Experiment gives BaCu2Se2 (Pnma) a volume of 21.78 Å³/atom (diffraction). When BaCu2Se2 (barium copper selenide) (P-3m1, no. 164) is calculated with r2SCAN, the volume is 22.7 Å³/atom.

We ran r2SCAN on the Sc-Rh-Ga compound ScRhGa4 (Cmcm, no. 63) and found that its volume is 16.7 Å³/atom.

When the Fe-Ni-Al compound FeNi14Al (Amm2, no. 38) is calculated with r2SCAN, the volume is 10.7 Å³/atom.

When CrSnF5 (Immm) is calculated with r²SCAN+U, the volume is 15.8 Å³/atom.

We ran r²SCAN+rVV10 on GeHF5 (Cc) and found that its volume is 13.3 Å³/atom.

We ran r2SCAN on Ta2NbGa (P4/mmm) and found that its volume is 17.1 Å³/atom.

We ran r2SCAN on the Ca-Pt-Zn compound Ca3Pt2Zn9 (Immm, no. 71) and found that its volume is 17.9 Å³/atom.

When KVCl3 (potassium vanadium chloride) (P6_3/mmc, no. 194) is calculated with r²SCAN+U+rVV10, the volume is 24.3 Å³/atom.